First-principles data

[HSE06 hybrid DFT] orthorhombic TlAuSe in Cmcm: calculated least direct gap = 1.03 eV
[HSE06 hybrid DFT] orthorhombic Ag3AsS4 (silver thioarsenate) in Pmn21: calculated least direct gap = 1.57 eV
[PBE0] CsAsF6 in P3m1: calculated least direct gap = 9.22 eV, density = 3.07 g/cm³
[HSE06 hybrid DFT] ZnWO4 in F-43m: calculated least direct gap = 6.67 eV, density = 3.36 g/cm³, energy above competing phases = -31 meV/atom; vs experiment: ZnWO4 (wolframite, P2/c): density 7.872 g/cm³ (298 K, X-ray diffraction)
[HSE06 hybrid DFT] orthorhombic CoCl2 (cobalt chloride) in Pnnm: calculated least direct gap = 3.94 eV; vs experiment: CoCl2 (R-3m): optical gap 3.35 eV (single crystal, charge-transfer absorption edge)
[HSE06 hybrid DFT] I3Br2Cl in Cmcm: calculated least direct gap = 2.47 eV
[HSE06 hybrid DFT] TaAsO4 in Cc: calculated least direct gap = 4.15 eV
[rev-vdW-DF2] triclinic NHS2F6 in P1: calculated least direct gap = 4.54 eV
[HSEsol] Cs2InSbCl6 in Fm-3m: calculated least direct gap = 0.90 eV, calculated band gap with spin-orbit coupling = 0.52 eV, density = 3.47 g/cm³, energy above competing phases = 131 meV/atom
[PBE0] cubic calcium hexafluorozirconate in Fm-3m: calculated least direct gap = 10.12 eV, density = 2.61 g/cm³, energy above competing phases = -36 meV/atom
[r2SCANh] tetragonal K2PdH4 in I4/mmm: calculated least direct gap = 3.76 eV, density = 2.42 g/cm³, energy above competing phases = -38 meV/atom
[HSE06 hybrid DFT] TlFeO2 in I-42d: calculated least direct gap = 3.32 eV, density = 7.25 g/cm³
[DFT (PBE)] orthorhombic BaBi2S4 in Cmc21: calculated least direct gap = 1.09 eV
[HSEsol] tetragonal LiTlHgTe2 in I-4m2: calculated least direct gap = 1.60 eV, density = 7.70 g/cm³, energy above competing phases = 21 meV/atom
[LAK] tetragonal LiCaP in P4/nmm: calculated least direct gap = 1.73 eV
[r2SCAN+U] Cs2FeAuF6 in Fm-3m: calculated least direct gap = 1.74 eV
[HSE06 hybrid DFT] monoclinic BaLaMgSbO6 in P21/m: calculated least direct gap = 5.34 eV
[HSE06 hybrid DFT] tetragonal PbO (lead(II) oxide) in P4/nmm: calculated least direct gap = 3.15 eV; vs experiment: smallest direct gap 2.84 eV (300 K, optical absorption)
[DFT (PBE)] orthorhombic NiFeCrO4 in Imma: calculated least direct gap = 0.63 eV
[HSE06 hybrid DFT] rhombohedral TlLuTe2 in R3m: calculated least direct gap = 2.35 eV
[HSE06 hybrid DFT] monoclinic La2TaSbO8 in Cm: calculated least direct gap = 5.38 eV, density = 7.20 g/cm³, energy above competing phases = 17 meV/atom
[HSE06 hybrid DFT] monoclinic SrAlBO4 in Cc: calculated least direct gap = 6.15 eV, density = 3.83 g/cm³
[HSE06 hybrid DFT] tetragonal CsNaH2Se2 in I4/m: calculated least direct gap = 3.96 eV
[HSE06 hybrid DFT] BiThO2F3 in P21/m: calculated least direct gap = 4.88 eV, calculated band gap with spin-orbit coupling = 4.37 eV